Task: estimate the rVV10 result for PbSiCSn (P3m1).
Answer: volume 21.6 Å³/atom

Q: What does PET-OMAD-S (machine-learned potential) give for Al₂Y (Fd3̄m) ((001) in-plane biaxial strain of +1%)?
A: The volume is 20.1 Å³/atom.

When InN (P63mc) is measured, the volume is 15.39 Å³/atom (diffraction).
Q: What does RPBE give for B1 InN?
A: The volume is 13.3 Å³/atom.

When O2Sr (I4/mmm) is measured, the volume is 13.76 Å³/atom (diffraction).
Task: estimate the revPBE result for O₂Sr (I4₁/amd).
Answer: volume 20.3 Å³/atom

Task: estimate the PET-MAD-S 1.6 (machine-learned potential) result for Si6CGe5 (P3m1) (-1.5% biaxial strain in the (0001) plane).
Answer: volume 19.0 Å³/atom

Task: estimate the revPBE result for Ag₂AuIrLu₄ (R3̄m).
Answer: volume 21.7 Å³/atom

Q: What does PBE give for SSeZn₂ (Ima2)?
A: The volume is 21.8 Å³/atom.

Q: What does r2SCAN give for CrMoO₆ (P4/mbm)?
A: The volume is 12.2 Å³/atom.

Task: estimate the r2SCAN result for CdHgSe2 (R3m).
Answer: volume 29.3 Å³/atom

Q: What does PBE give for B₄Co₈Er₃Mn₃ (P6/mmm)?
A: The volume is 12.0 Å³/atom.

When unstrained Cs2O (R-3m) is measured, the volume is 33.10 Å³/atom (diffraction).
Q: What does r2SCAN give for anti-CdCl2-type Cs₂O ((0001) in-plane biaxial strain of +2.4%) (remark: doubtful: two programs disagree under PBEsol)?
A: The volume is 34.8 Å³/atom.

As measured, unstrained Fe3Sn (P63/mmc) has a volume of 13.98 Å³/atom (diffraction).
Q: What does PET-OMat-S (machine-learned potential) give for D019 Fe₃Sn ((0001) in-plane biaxial strain of -0.5%)?
A: The volume is 13.8 Å³/atom.

Task: estimate the PET-OMat-S (machine-learned potential) result for Co₅Fe₈Pd₃ (Cmm2) ((001) in-plane biaxial strain of -1.5%).
Answer: volume 12.3 Å³/atom

Q: What does PET-MAD-S 1.6 (machine-learned potential) give for CHfN₂Ti₂ (Imm2) (uniaxial strain ε = +0.5% along [100])?
A: The volume is 10.6 Å³/atom.

Task: estimate the PET-MAD-S 1.6 (machine-learned potential) result for Cd₂CuGaS₄ (I4̄2m) ((100) in-plane biaxial strain of -3.6%).
Answer: volume 21.3 Å³/atom

Task: estimate the MACE-MPA-0 (machine-learned potential) result for InSn (P6₃/mmc) ((112̄0) in-plane biaxial strain of -0.5%).
Answer: volume 29.7 Å³/atom

Q: What does LDA give for NaTl-type AlLi?
A: The volume is 15.3 Å³/atom.

In experiments on O2Sn (P42/mnm), the volume is 11.92 Å³/atom (diffraction).
Q: What does r2SCAN give for fluorite-type O₂Sn?
A: The volume is 10.8 Å³/atom.

In experiments on HgO (Imm2), the volume is 16.13 Å³/atom (diffraction).
Q: What does PBEsol give for HgO (P63mc)?
A: The volume is 17.3 Å³/atom.

Task: estimate the PBE+U result for Fe₂NiO₃ (C2/m).
Answer: volume 10.2 Å³/atom

In the lab, unstrained BaO3Sn (Pm-3m) shows a volume of 13.87 Å³/atom (diffraction).
Q: What does r2SCAN give for cubic BaO₃Sn (uniaxial strain ε = -1% along [001])?
A: The volume is 14.1 Å³/atom.

Task: estimate the PET-OMat-S (machine-learned potential) result for HfTi4N5 (I4/m) (-0.8% uniaxial strain along [100]).
Answer: volume 10.1 Å³/atom

Q: What does PBE give for La₄O₄SSe (P2/m) ((001) in-plane biaxial strain of +3.6%)?
A: The volume is 21.5 Å³/atom.

Task: estimate the rev-vdW-DF2 result for AsIS (Pnma) ((001) in-plane biaxial strain of +2%).
Answer: volume 27.8 Å³/atom

Task: estimate the PBE+U result for Ni₆O₁₆Sr₄W (Fmm2).
Answer: volume 17.5 Å³/atom

Experiment gives unstrained Ca3OSn (Pm-3m) a volume of 22.59 Å³/atom (diffraction).
Q: What does PBE give for antiperovskite Ca₃OSn ((001) in-plane biaxial strain of -0.75%)?
A: The volume is 22.4 Å³/atom.

Q: What does PET-OMAD-S (machine-learned potential) give for LuGaO3 (P63/mmc) (-0.5% biaxial strain in the (0001) plane)?
A: The volume is 11.9 Å³/atom.

Task: estimate the rev-vdW-DF2 result for C15 Al₂Lu.
Answer: volume 19.0 Å³/atom

Experimentally, unstrained Pd2Si (P-62m) has a volume of 13.94 Å³/atom (diffraction).
Q: What does PBE give for Pd₂Si (Fm3̄m) ((001) in-plane biaxial strain of +0.5%)?
A: The volume is 15.6 Å³/atom.

Experimentally, OSn (P4/nmm) has a volume of 17.46 Å³/atom (diffraction).
Task: estimate the PBE+D3(BJ) result for OSn (Pmn2₁).
Answer: volume 18.5 Å³/atom

Task: estimate the rigid-ion Morse (force field) result for GeO₄Si (I4₁md) ((001) in-plane biaxial strain of +1%).
Answer: volume 9.0 Å³/atom

Task: estimate the PBEsol result for NiPtSi (I4̄m2).
Answer: volume 13.7 Å³/atom